Calculated properties

MnPt₃Ni₄ intermetallic in P4/mmm, (001)-plane biaxial strain: +1%, cell clamped out of plane
functional: r²SCAN
remark: not the ground state
magnetic moment per atom: 1.1 μ_B/atom

C₉SeSr₉Te₂ in P-62m
functional: r²SCAN
ρ_calc: 4.082 g/cm³
mean nearest-neighbor separation: 2.247 Å
unit-cell parameter a: 7.637 Å
lattice parameter c: 9.914 Å
avg. 1NN shell distance (Sr site): 3.012 Å

Sr₂Ga₂Bi intermetallic in Cmmm
functional: MACE-MPA-0 (machine-learned potential)
average volume per atom: 30 A^3/atom

silver sodium indium telluride AgNaIn₂Te₄ in I-42m
functional: AM05
remark: doubtful: it includes the strain energy of another functional's geometry
ΔHf: -0.4 eV per atom

magnesium indium vanadium chloride MgInVCl₆ in P312
functional: r²SCAN
ΔHf: -1.6 eV per atom

CrCo₄Ga₃ intermetallic in P4/mmm, P = 12 GPa
functional: HSE06
computed E_gap: 0.0 eV

Ga₂SSe₃Tl₂ in Fmm2
functional: mBEEF
remark: doubtful: it includes the strain energy of another functional's geometry
ΔHf: -0.6 eV per atom

barium titanium sulfide BaTiS₃ in P4mm
functional: MACE-MPA-0 (machine-learned potential)
average volume per atom: 23 A^3/atom
lab value: BaTiS3 (P63/mmc): volume 22.92 Å³/atom (diffraction)